First-principles data

InGa2Al5N8 (P-42m)
functional: DFT (PBE)
unit cell dimension a: 4.521 Å
unit-cell parameter c: 9.012 Å

WN₂ (Fd3̄m, cubic), carbon substitutional on nitrogen, 1 in every 16 substituted
functional: DFT (PBE)
unit cell dimension a: 8.602 Å
average nearest-neighbor distance at the 2-coordinate dopant site: 1.927 Å
relative change in volume per atom: 0.933 %

NiCu₃Al₄ (P4/mmm, tetragonal), indium substitutional on aluminum (14-fold site), with 6.25% indium
functional: DFT (PBEsol)
unit cell dimension a: 2.935 Å
unit-cell parameter c: 11.90 Å
average nearest-neighbor distance at the 14-coordinate dopant site: 2.778 Å
relative change in volume per atom: 1.917 %

chalcopyrite BeSiN₂
functional: DFT (PBE)
unit cell dimension a: 4.087 Å
unit-cell parameter c: 8.191 Å
crystallographic density D_x: 3.161 g/cc
mean nearest-neighbor separation: 1.766 Å
closest atom–atom distance: 1.761 Å
experiment: BeSiN2 (wurtzite, P63mc): density 3.24 g/cm³ (X-ray density)

Hf₇ZrCN₇ (P1, triclinic)
functional: r2SCAN meta-GGA
unit cell dimension a: 3.162 Å
b-axis length: 5.474 Å
unit-cell parameter c: 11.34 Å

zinc-blende BP, mercury substitutional on boron, 1 in every 27 substituted
functional: r2SCAN meta-GGA
unit cell dimension a: 4.584 Å
average nearest-neighbor distance at the 4-coordinate dopant site: 2.306 Å
relative change in volume per atom: 3.465 %

TaNb₂CN₂ (P3m1, trigonal), tin substitutional on niobium (next to 3 C and 3 N), 1 in every 8 substituted
functional: DFT (PBE)
unit cell dimension a: 3.010 Å
unit-cell parameter c: 8.697 Å
average nearest-neighbor distance at the 6-coordinate dopant site: 2.425 Å
relative change in volume per atom: 2.224 %

ordered In₀.₅Ga₀.₂₅Al₀.₂₅As (R3m, rhombohedral), silicon substitutional on gallium, 1 in every 4 substituted
functional: DFT-LDA
unit cell dimension a: 4.130 Å
unit-cell parameter c: 40.35 Å
average nearest-neighbor distance at the 4-coordinate dopant site: 2.431 Å
relative change in volume per atom: 0.247 %

Ag₂GaSn (P6̄m2, hexagonal)
functional: DFT (PBE)
unit cell dimension a: 3.226 Å
unit-cell parameter c: 9.076 Å
crystallographic density D_x: 8.202 g/cc
mean nearest-neighbor separation: 2.852 Å
closest atom–atom distance: 2.765 Å

Al₄Zr₃C₆ (R3̄m, rhombohedral), phosphorus substitutional on carbon (next to 6 Zr), with 4.17% phosphorus
functional: DFT (PBEsol)
unit cell dimension a: 3.345 Å
unit-cell parameter c: 49.18 Å
average nearest-neighbor distance at the 6-coordinate dopant site: 2.469 Å
relative change in volume per atom: 1.720 %

HfTaN₂ (P6̄m2, hexagonal)
functional: DFT (PBE)
unit cell dimension a: 3.043 Å
unit-cell parameter c: 5.571 Å

hexagonal Y2O2S (P-3m1)
functional: DFT (PBE)
unit cell dimension a: 3.804 Å
unit-cell parameter c: 6.619 Å
crystallographic density D_x: 4.842 g/cc
mean nearest-neighbor separation: 2.394 Å
closest atom–atom distance: 2.272 Å
experiment: a = 3.79, c = 6.596 Å, density 4.86 g/cm³

ScAl₃O₆ (R3, rhombohedral), titanium substitutional on scandium, 1 in every 4 substituted
functional: DFT (PBE)
unit cell dimension a: 4.948 Å
unit-cell parameter c: 13.36 Å
average nearest-neighbor distance at the 6-coordinate dopant site: 2.078 Å
relative change in volume per atom: -0.430 %

FeAs4 (C2/c)
functional: DFT (PBEsol)
unit cell dimension a: 5.469 Å
b-axis length: 11.04 Å
unit-cell parameter c: 11.83 Å
crystallographic density D_x: 6.612 g/cc
mean nearest-neighbor separation: 2.318 Å
cell angle beta (conventional cell): 92.00 degrees

ordered Si₀.₅Ge₀.₅ (R3̄m, rhombohedral), aluminum substitutional on silicon, biaxially strained by -1% in the (0001) plane ({111} in cubic notation), 12.5% replaced by aluminum
functional: DFT (PBEsol)
unit cell dimension a: 3.893 Å
unit-cell parameter c: 19.39 Å
average nearest-neighbor distance at the 4-coordinate dopant site: 2.410 Å
relative change in volume per atom: 0.827 %

GeSi2 (P3m1), Ga substituting for Ge (site 3 of 4), 6.25% Ga
functional: DFT (PBEsol)
unit cell dimension a: 3.894 Å
unit-cell parameter c: 19.18 Å
average nearest-neighbor distance at the 4-coordinate dopant site: 2.419 Å
relative change in volume per atom: 0.013 %

Ti2NbCN2 (Immm)
functional: DFT (PBEsol)
unit cell dimension a: 3.029 Å
b-axis length: 4.295 Å
unit-cell parameter c: 9.138 Å

Ga₂TiO₅ (C2/c, monoclinic)
functional: DFT (PBE)
unit cell dimension a: 10.12 Å
b-axis length: 5.029 Å
unit-cell parameter c: 7.061 Å

ordered W₀.₅Mo₀.₅STe (P3m1, trigonal), phosphorus substitutional on tellurium (next to 3 W), 1 in every 8 substituted
functional: PBE+D3(BJ)
unit cell dimension a: 3.304 Å
unit-cell parameter c: 12.61 Å
average nearest-neighbor distance at the 3-coordinate dopant site: 2.439 Å
relative change in volume per atom: -1.824 %

GeSi₂N₄ (Pm, monoclinic), gallium substitutional on germanium (site 1 of 2), 1 in every 4 substituted
functional: DFT (PBEsol)
unit cell dimension a: 7.778 Å
b-axis length: 2.968 Å
unit-cell parameter c: 7.783 Å
average nearest-neighbor distance at the 4-coordinate dopant site: 1.868 Å
relative change in volume per atom: 0.873 %

Ta₃TiC₄ (C2/m, monoclinic), sulfur substitutional on carbon (next to 5 Ta and 1 Ti), with 6.25% sulfur
functional: DFT (PBEsol)
unit cell dimension a: 10.44 Å
b-axis length: 3.153 Å
unit-cell parameter c: 5.445 Å
average nearest-neighbor distance at the 6-coordinate dopant site: 2.417 Å
relative change in volume per atom: 2.806 %

In₂GaSb₃ (P3m1, trigonal), (0001) biaxial strain ε = +2% (a {111} plane of the underlying cubic structure)
functional: DFT (PBEsol)
unit cell dimension a: 4.607 Å
unit-cell parameter c: 10.95 Å

TiAl2 (Cmmm)
functional: DFT (PBE)
unit cell dimension a: 3.933 Å
b-axis length: 12.15 Å
unit-cell parameter c: 4.009 Å
crystallographic density D_x: 3.529 g/cc
mean nearest-neighbor separation: 2.732 Å
closest atom–atom distance: 2.718 Å
experiment: a = 3.959, b = 12.094, c = 4.032 Å (diffraction, on the paper's own axes); TiAl2 (I41/amd): density 3.512 g/cm³ (X-ray density)

MgZn3O4 (P3m1)
functional: DFT (PBE)
unit cell dimension a: 3.288 Å
unit-cell parameter c: 10.50 Å
crystallographic density D_x: 4.802 g/cc
mean nearest-neighbor separation: 1.997 Å
closest atom–atom distance: 1.984 Å